| formula | space group | system | theory | remark | calculated E$_{g}$ [eV] | experiment |
|---|---|---|---|---|---|---|
| rhombohedral TlGaPAs | R3m, no. 160 | - | LAK | - | 0.00 | - |
| rhombohedral CdZn$_{4}$Se$_{4}$Te | R3m, no. 160 | (11$\bar{2}$0)-plane biaxial strain: +1.6%, cell clamped out of plane | M08-HX | - | 3.04 | - |
| Ti5Ru | Cmmm | +1% uniaxial strain along [100] | DFT (PBEsol) | - | 0.00 | - |
| tetragonal strontium orthosilicate | I4/mmm, no. 139 | - | RS-DDH | - | 6.59 | - |
| InGa5ScSb7 | R3m | - | HSE06 hybrid DFT | - | 0.67 | - |
| Ca3Sn2PbTe6 | C2/m | - | DFT-LDA | - | 0.51 | - |
| trigonal SrBi$_{2}$S$_{6}$ | P$\bar{3}$1m, no. 162 | uniaxial strain ε = +1% along [1$\bar{1}$00] | mBEEF | - | 0.30 | - |
| orthorhombic Ti$_{4}$ZnCoN$_{2}$ | Amm2, no. 38 | (010) in-plane biaxial strain of -1.2% | HSE06 hybrid DFT | - | 0.00 | - |
| cubic Sc$_{3}$AlN$_{4}$ | Pm$\bar{3}$m, no. 221 | - | DFT (PBEsol) | - | 0.29 | - |
| trigonal BaY$_{3}$Al$_{8}$ | P3m1, no. 156 | - | HISS+SOC | - | 0.00 | - |
| rhombohedral SiSn | R$\bar{3}$m, no. 166 | - | HSE06 hybrid DFT | - | 0.93 | - |
| skutterudite cobalt triantimonide | - | - | DFT-LDA | - | 0.30 | band gap 0.03 eV (skutterudite, ultraviolet photoemission spectroscopy) |
| trigonal Nb$_{3}$W$_{2}$Mo$_{4}$ | P$\bar{3}$m1, no. 164 | - | HSE12 | - | 0.00 | - |
| monoclinic lithium azide | C2/m, no. 12 | - | DFT-LDA | - | 3.29 | - |
| trigonal RbLiZnF$_{6}$ | P312, no. 149 | - | MS2 | - | 0.00 | - |
| MgCd4Se2Te3 | R3m | at 4 GPa | B3PW91 | - | 1.71 | - |
| cubic SrAg$_{5}$ | F$\bar{4}$3m, no. 216 | - | r2SCAN+D3(BJ)+SOC | - | 0.00 | - |
| trigonal Ru$_{2}$AlSi$_{2}$ | P$\bar{3}$m1, no. 164 | - | HSE06 hybrid DFT | - | 0.00 | - |
| triclinic Ca$_{2}$Al$_{7}$GaO$_{14}$ | P1, no. 1 | - | B1WC | - | 5.40 | - |
| Cu2AlGaO4 | P-3m1 | 1 + 1 superlattice | MN15 | - | 5.30 | CuAl0.5Ga0.5O2 (alloy, R-3m): band gap 2.84 eV (optical absorption) |
| tetragonal LaNiRuSn$_{2}$ | I$\bar{4}$m2, no. 119 | - | DFT (PBEsol) | - | 0.00 | - |
| tetragonal strontium disulfide | I4/mcm, no. 140 | - | HSE06 hybrid DFT | - | 2.37 | SrS2 (C2/c): band gap 2.47 eV (nanostructure, diffuse reflectance) |
| tetragonal ZrCu$_{6}$Al | P4/mmm, no. 123 | - | rSCAN | - | 0.00 | - |
| orthorhombic ReRh$_{2}$ | Cmcm, no. 63 | (010) in-plane biaxial strain of -1% | r2SCAN meta-GGA | - | 0.00 | - |
| NaHgSbS4 | I-4 | on the lattice of NaHgPS4 | r2SCAN meta-GGA | - | 1.99 | - |
| cubic Ba$_{2}$RuInO$_{6}$ | Fm$\bar{3}$m, no. 225 | (111) in-plane biaxial strain of +1.5% | DFT (PBEsol) | not the ground state | 0.31 | - |
| tetragonal LaTi$_{2}$In$_{3}$ | P4/mmm, no. 123 | at the lattice parameters of LaSc$_{2}$In$_{3}$ | HSE06 hybrid DFT | - | 0.00 | - |
| tetragonal MgVSi | P4/nmm, no. 129 | under 4 GPa pressure | DFT (PBEsol) | - | 0.00 | - |
| orthorhombic Bi$_{2}$SSe$_{2}$ | Pnnm, no. 58 | - | HSE06 hybrid DFT | - | 0.99 | - |
| monoclinic nickel gallium sulfide | C2/m, no. 12 | - | HSE06 hybrid DFT | - | 1.79 | NiGa2S4 (trigonal layered, P-3m1): optical gap 1.5 eV (single crystal, reflectance with Kramers-Kronig analysis) |
| orthorhombic IST | Immm, no. 71 | under 1.5 GPa pressure | vdW-DF2 | - | 0.00 | - |
| trigonal CdZn$_{3}$Se$_{3}$Te | P3m1, no. 156 | +1.5% axial strain along [11$\bar{2}$0] at fixed cross-section | HSE06 hybrid DFT | - | 0.69 | - |